Calculated properties

Ni substituting for Co in Fe5Co (Cmmm) (25% Ni) was studied in PBE, where its electronic density of states near the Fermi level (within about 0.4 eV) equals 0.962 states/eV per atom, its spin polarisation near the Fermi level equals -1.27 %, its total spin magnetic moment of the cell equals 52.43 μB and its highest spin magnetic moment among all atomic sites equals 2.508 μB.
Within PBEsol, BeTe (beryllium telluride) (#216) is found to have a mean atomic volume of 22.0 Å^3/atom.
A sheet of PdPtSTe (R3m) (2 layers) was studied in r2SCAN+D3(BJ) (remark: doubtful), where its electron work function equals 5.74 eV.
Within r2SCAN, the P$_{\mathrm{Sn}}$ defect (3-fold site) in Ge$_2$Si$_3$C$_3$Sn$_2$ (#156) (1 in every 6 substituted) is found to have a substitution energy E$_{sub}$ of 1.17 eV.
Experimentally, PbSO3 (P21/m) has a = 4.542, b = 5.333, c = 6.413 Å (single crystal, X-ray diffraction, on the paper's own axes) and a density of 6.4 g/cm³ (scotlandite, monoclinic, calculated from X-ray cell). Within PBEsol, scotlandite (lead sulphite) is found to have an a-axis lattice constant of 4.474 angstrom, a unit-cell edge length b of 5.319 angstrom, a unit-cell parameter c of 6.316 angstrom, a theoretical density of 6.600 g/cm³, a nearest-neighbor distance averaged over all atoms of 1.748 angstrom and a conventional unit-cell parameter β of 105.9 degrees.
Within PBE, Cd substituting for In (site 2 of 3) in In3Ga2P3As2 (Cm) (1 in 9) (remark: doubtful) is found to have a substitution energy E$_{sub}$ of 0.83 eV.
Within PBEsol, ZrPdTe$_4$ (#12) is found to have an electronic density of states near the Fermi level (within about 0.4 eV) of 0.538 states/eV per atom, a free-carrier plasma energy averaged over all directions of 3.621 eV and a bulk resistivity × MFP, directional mean of 19.54 10⁻¹⁶ Ω m².
Within PBE, cubic perovskite CaSnO3 (Pm-3m) is found to have an ω$_{max}$(Γ) of the simulation cell of 822.7 1/cm.
In the lab, ZnS (P63mc) shows a volume of 19.81 Å³/atom (diffraction). wurtzite zinc monosulfide was studied in PET-MAD-S 1.6+D3(BJ) (machine-learned potential), where its mean atomic volume equals 19.3 Å^3/atom.
Within LDA, the Sn$_{\mathrm{Sc}}$ defect in ScAl$_5$N$_6$ (#146) (1 in every 4 substituted) is found to have an a-axis lattice constant of 5.504 angstrom, a unit-cell parameter c of 14.94 angstrom, a mean dopant-site bond length (CN = 4) of 2.138 angstrom and a relative variation of the volume per atom of 1.085 %.
Within r2SCAN, tetragonal rutile tin(IV) oxide (001) (t$_{film}$ = 4.9 Å) (remark: doubtful: it includes the strain energy of another functional's geometry) is found to have a surface formation energy of 2.40 J/m².
The Pb$_{\mathrm{Sn}}$ defect (next to 6 Au) in Au$_5$InSn$_6$ (#12) (8.33% Pb-doped) was studied in PBEsol, where its a-axis lattice constant equals 23.10 angstrom, its unit-cell edge length b equals 4.426 angstrom, its unit-cell parameter c equals 5.558 angstrom, its mean dopant-site bond length (CN = 6) equals 2.962 angstrom and its relative variation of the volume per atom equals 0.829 %.
Within PET-MAD-S 1.6 (machine-learned potential), Ca$_4$ZnO$_5$ (110) (#87) (t$_{film}$ = 10.6 Å) is found to have a surface formation energy of 1.27 J/m².
Within PBE, the v$_{\mathrm{Ge}}^{0}$ defect in GeSi$_3$C$_3$Sn (#156) (32-atom supercell) is found to have an electronic density of states near the Fermi level (within about 0.4 eV) of 0.106 states/eV per atom.
The Al$_{\mathrm{Si}}$ defect (site 3 of 4) in GeSi$_2$N$_4$ (#6) (1 in every 8 substituted) was studied in PBE (remark: doubtful: the moment doesn't fit the electron count, so bands are partly filled on this k-mesh), where its total spin magnetic moment of the cell equals 0.667 μB and its highest spin magnetic moment among all atomic sites equals 0.194 μB.
Mn$_2$IrCoGe$_2$ (#187) was studied in SevenNet-l3i5 (machine-learned potential), where its mean atomic volume equals 13.5 Å^3/atom.
The (101) surface of KFe2As2 (I4/mmm) (7.1 Å film) was studied in revPBE, where its electron work function equals 3.76 eV.
Within PBE+D3(BJ), I substituting for Se (site 1 of 3) in In3GaSe3S (P3m1) (1 in 12) (remark: doubtful) is found to have a total spin magnetic moment of the cell of 0.112 μB and a highest spin magnetic moment among all atomic sites of 0.006 μB.
Within PET-MAD-S 1.6 (machine-learned potential), Na3OBr (Pm-3m) is found to have a mean atomic volume of 18.7 Å^3/atom.
A sheet of SnBiSbTe4 (R3m) (2 layers) was studied in HSE06, where its theoretical electronic band gap equals 0.69 eV.
Within r2SCAN, K$_4$AgAuP$_2$ (#12) is found to have a conduction-band effective mass of 0.32 m0.
W substituting for Ta (site 1 of 2) in YScTa2O8 (P2) (1 in 4) was studied in TPSS, where its total spin magnetic moment of the cell equals 1 μB and its highest spin magnetic moment among all atomic sites equals 0.744 μB.
Ta2NbVO10 (Pm) was studied in PBEsol (remark: doubtful), where its conduction-band effective mass equals 1.67 m0.
A neutral In vacancy (site 4 of 5) in In5P3Sb2 (Cm) (30-atom cell, from the pure elements) was studied in PW91 (remark: doubtful: it includes the strain energy of another functional's geometry), where its E$_f$ equals 2.15 eV.
C$_4$Si (10$\bar{1}$1) (#166) (t$_{film}$ = 9.5 Å) was studied in r2SCAN, where its electron work function equals 5.19 eV.
Within LDA, the P$_{\mathrm{Si}}$ defect (site 2 of 3) in GeSi$_3$ (#25) (+1% equibiaxial strain in (100) ∥ cubic {110}, replacing 1 in every 24) (remark: doubtful: it includes the strain energy of another functional's geometry) is found to have a substitution energy E$_{sub}$ of 0.29 eV.
A neutral Ge vacancy (next to 3 Ge and 1 Si) in Ge3Si13 (Cm) (32-atom cell, Ge-rich) was studied in LDA (remark: doubtful: it includes the strain energy of another functional's geometry), where its E$_f$ equals 2.66 eV.
Within LDA, ScIn$_3$Te$_4$ (#121) is found to have a mean atomic volume of 29.1 Å^3/atom.
The Ge$_{\mathrm{Si}}$ defect (next to 4 Al, 1 Si and 5 W) in W$_2$AlSi$_3$ (#99) (1 in every 12 substituted) was studied in PBE, where its a-axis lattice constant equals 3.240 angstrom, its unit-cell parameter c equals 8.124 angstrom, its mean dopant-site bond length (CN = 10) equals 2.707 angstrom and its relative variation of the volume per atom equals 0.698 %.
The H$_{\mathrm{i}}^{0}$ defect in WC-type tantalum(IV) carbide (36-atom host supercell, Ta-rich regime) was studied in LDA, where its E$_f$ equals -0.46 eV.
The v$_{\mathrm{Hf}}^{0}$ defect in Li$_2$HfWO$_6$ (#146) (40-atom supercell) was studied in PBE, where its theoretical widest band gap in the vicinity of the Fermi level equals 1.900 eV and its theoretical HOMO-LUMO energy gap ΔE$_{HL}$ equals 0.000 eV.
Within MACE-MPA-0 (machine-learned potential), YSc$_3$In$_2$P$_5$N (#12) is found to have a Voigt–Reuss–Hill shear modulus of 41.29 GPa, a Young's modulus (Voigt–Reuss–Hill average) of 106.2 GPa and an ω$_{max}$(Γ) of the simulation cell of 478.0 1/cm.